DFT results

| Formula | Space group | expt. | Functional | Shear modulus [GPa] | Young's modulus of elasticity [GPa] |
|---|---|---|---|---|---|
| Ruddlesden-Popper FeO₄Sr₂ | - | - | DFT (r2SCAN) | 71 | 179 |
| SiTc₂W | Fm-3m | - | DFT (r2SCAN) | 124 | 329 |
| Sc7Ga2Te2 | Imm2 | - | DFT (PBEsol) | 41 | 104 |
| alpha-CuInSe₂ | - | shear modulus = 21.81 GPa (polycrystal, 295 K, from pulse-echo speeds of sound), Young's modulus = 68.8 GPa (chalcopyrite, ultrasound) | r2SCAN+rVV10 | 23 | 61 |